Q: What does DFT (LDA) give for a tantalum-for-niobium substitution (Ta_Nb) in MoNbC₂ (#164) (25% Ta doping)?
A: The average DOS within approximately ±0.4 eV of the Fermi level is 0.625 states/eV per atom.

Q: What does DFT-r2SCAN give for γ-molybdenum monocarbide (remark: doubtful: it includes the strain energy of another functional's geometry)?
A: The ΔHf is -0.2 eV per atom.
In experiments on MoC (P-6m2), the formation enthalpy is -8.4 kJ/mol (simple hexagonal, 298 K).

Q: What does DFT-PBEsol give for a neutral vacancy on the silicon sublattice (V_Si) in GeSiO₄ (#14) (periodic cell with 36 atoms) (remark: doubtful: the moment doesn't fit the electron count, so bands are partly filled on this k-mesh)?
A: The total spin moment ms of the cell is 3.481 μ_B and the maximum spin magnetic moment on a single atom is 0.399 μ_B.

Task: estimate the PBE+D3(BJ) result for GaAlIn₂O₆ (#8).
Answer: me* 0.23 m₀

Task: estimate the DFT-PBE result for Na2CoFeF6 (C2/m).
Answer: maximum spin magnetic moment on a single atom 3.484 μ_B

Task: estimate the revPBE+D3(BJ) result for GaAlAs₂ (#8) (remark: doubtful: it includes the strain energy of another functional's geometry).
Answer: mixing enthalpy with respect to P63mc GaAs and P63mc AlAs 3.257 meV/atom

Task: estimate the DFT-PBE result for InScYN₃ (#44).
Answer: average volume per atom 13 Å³ per atom

Q: What does DFT-PBE give for MoWC (001) (#14) (12.1-Å-thick slab)?
A: The vacuum work function is 4.2 eV.

Task: estimate the revTPSS result for the neutral titanium self-interstitial (Tiᵢ) in TiAs (titanium monoarsenide) (#194) (32-site supercell, μ_Ti at the Ti-rich limit) (remark: doubtful: it includes the strain energy of another functional's geometry).
Answer: ΔEf 1.5 eV

Q: What does DFT-PBE give for a neutral O interstitial in PdAs2 (Pa-3) (24-atom cell)?
A: The average DOS within approximately ±0.4 eV of the Fermi level is 0.249 states/eV per atom.

Q: What does DFT-PBEsol give for B33 HfNi (Cmcm)?
A: The ΔHf is -0.5 eV per atom.
As measured, it has a formation enthalpy of -96.7 kJ/mol, or -0.501 eV per atom (by direct synthesis calorimetry).

Task: estimate the MACE-MPA-0 (machine-learned potential) result for W substituting for Mo in HfMoN2 (P-6m2) (1 in 9) (remark: doubtful: it relaxed to a cell whose proportions differ from the given one's by over 8%).
Answer: substitution energy E_sub -1.0 eV

Q: What does DFT-PBEsol give for VZrP (100) (#62) (9.8-Å-thick slab)?
A: The average DOS within approximately ±0.2 eV of the Fermi level is 0.685 states/eV per atom.

Q: What does DFT (LDA) give for a magnesium-for-gallium substitution (Mg_Ga) (site 3 of 4) in Al₃Ga₄Sb₇ (#8) (1 out of 12)?
A: The calculated HOMO-LUMO gap is 0.000 eV.

Q: What does DFT-PBEsol give for the (010) surface of HfMoAs4 (Cm) (8.4 Å film)?
A: The vacuum work function is 4.5 eV.

Q: What does GFN1-xTB (tight binding) give for Al₆NP₂As₃ (#8)?
A: The average volume per atom is 20 Å³ per atom.